First-principles data

Crystal; Symmetry; System; Theory; Calculated smallest direct gap [eV]; experimental value
K₂W₂O₇; P2₁/c; (010) slab, 6.9 Å slab; PBEsol; 2.917; -
Y2CS; P63/mmc; (11-20) surface, 5.5 Å film; LDA; 0.201; -
MgSO4; I41/amd; -; mTASK; 9.247; -
CdZnSSe; Pm; (010) slab, 14.1 Å slab; r2SCAN; 2.030; Cd0.5Zn0.5S0.5Se0.5 (wurtzite, P63mc): band gap 2.43 eV (film, 300 K, optical transmission)